DFT results

AgYLi₂ (space group #216)
functional: PET-OMAD-S (machine-learned potential)
VRH Poisson's ratio: 0.435
aggregate compressional wave velocity VP: 3.297 km/s
speed of sound (shear waves, polycrystal): 1.118 km/s
Debye temperature from elastic constants: 138.9 K

AuSr₂ (space group #225)
functional: PET-OMat-S (machine-learned potential)
VRH Poisson's ratio: 0.393

rock-salt ZrN (space group Fm-3m)
functional: GGA-PBEsol
VRH Poisson's ratio: 0.255
aggregate compressional wave velocity VP: 8.061 km/s
speed of sound (shear waves, polycrystal): 4.620 km/s
Debye temperature from elastic constants: 671.0 K
measured: Poisson's ratio = 0.25, Debye temperature = 515 K (B1, calorimetric, computed per mole of metal atoms only, low-temperature specific heat)

rock-salt SrO (space group #225)
functional: GGA-PBEsol
VRH Poisson's ratio: 0.238
aggregate compressional wave velocity VP: 5.835 km/s
speed of sound (shear waves, polycrystal): 3.420 km/s
Debye temperature from elastic constants: 439.7 K
measured: Poisson's ratio = 0.21 (cubic, 293 K, polycrystal average from single-crystal data), longitudinal speed of sound = 5.817 km/s (rock salt, single crystal, 298 K, Hill average from single-crystal constants, ultrasonic pulse), transverse speed of sound = 3.423 km/s (rock salt, single crystal, 298 K, Hill average from single-crystal constants, ultrasonic pulse), Debye temperature = 438.1 K (rock salt, 298 K, from elastic constants, Hill average of single-crystal elastic constants, ultrasonic pulse)

NiGe₂ (space group #225)
functional: r²SCAN
VRH Poisson's ratio: 0.366
aggregate compressional wave velocity VP: 4.806 km/s
speed of sound (shear waves, polycrystal): 2.208 km/s
Debye temperature from elastic constants: 298.6 K

bcc Mo
functional: HSE
VRH Poisson's ratio: 0.286
aggregate compressional wave velocity VP: 6.816 km/s
speed of sound (shear waves, polycrystal): 3.732 km/s
Debye temperature from elastic constants: 497.7 K
measured: Poisson's ratio = 0.32, longitudinal speed of sound = 6.45 km/s (ultrasonic), transverse speed of sound = 3497 m/s (bcc, polycrystal), Debye temperature = 450 K (compiled low-temperature limit)

BaRbP (space group #216)
functional: GGA-PBEsol
VRH Poisson's ratio: 0.320
aggregate compressional wave velocity VP: 3.197 km/s
speed of sound (shear waves, polycrystal): 1.644 km/s
Debye temperature from elastic constants: 163.2 K

L21 AlNi₂Ta
functional: HSE
VRH Poisson's ratio: 0.346
aggregate compressional wave velocity VP: 5.420 km/s
speed of sound (shear waves, polycrystal): 2.631 km/s
Debye temperature from elastic constants: 373.9 K
measured: Debye temperature = 299 K (calorimetric, low-temperature specific heat)

B2 AlPd
functional: r²SCAN
VRH Poisson's ratio: 0.345
aggregate compressional wave velocity VP: 5.651 km/s
speed of sound (shear waves, polycrystal): 2.745 km/s
Debye temperature from elastic constants: 379.2 K

Ni₃CoS₄ (space group #215)
functional: GGA-PBEsol
VRH Poisson's ratio: 0.303
aggregate compressional wave velocity VP: 4.522 km/s
speed of sound (shear waves, polycrystal): 2.402 km/s
Debye temperature from elastic constants: 318.5 K

GaRhMo₆ (space group #200)
functional: PET-OMat-S (machine-learned potential)
VRH Poisson's ratio: 0.329
aggregate compressional wave velocity VP: 5.813 km/s
speed of sound (shear waves, polycrystal): 2.934 km/s
Debye temperature from elastic constants: 394.1 K

Zn₂RhMn (space group #123)
functional: GGA-PBEsol
VRH Poisson's ratio: 0.335
aggregate compressional wave velocity VP: 5.025 km/s
speed of sound (shear waves, polycrystal): 2.505 km/s
Debye temperature from elastic constants: 353.2 K

rock-salt InAs (space group #225)
functional: GGA-PBEsol
VRH Poisson's ratio: 0.326
aggregate compressional wave velocity VP: 3.975 km/s
speed of sound (shear waves, polycrystal): 2.019 km/s
Debye temperature from elastic constants: 238.3 K
measured: InAs (F-43m): Poisson's ratio = 0.28 (polycrystal), longitudinal speed of sound = 4.35 km/s, transverse speed of sound = 2.35 km/s, Debye temperature = 249 K (bulk value)

GaPd (space group #221)
functional: GGA-PBEsol
VRH Poisson's ratio: 0.412
aggregate compressional wave velocity VP: 4.430 km/s
speed of sound (shear waves, polycrystal): 1.713 km/s
Debye temperature from elastic constants: 237.8 K

RhFeTi₂ (space group #225)
functional: MACE-MPA-0 (machine-learned potential)
VRH Poisson's ratio: 0.336
aggregate compressional wave velocity VP: 5.872 km/s
speed of sound (shear waves, polycrystal): 2.916 km/s
Debye temperature from elastic constants: 403.1 K

ZnNi₄Ta (space group #216)
functional: MACE-MPA-0 (machine-learned potential)
VRH Poisson's ratio: 0.309
aggregate compressional wave velocity VP: 5.500 km/s
speed of sound (shear waves, polycrystal): 2.890 km/s
Debye temperature from elastic constants: 416.5 K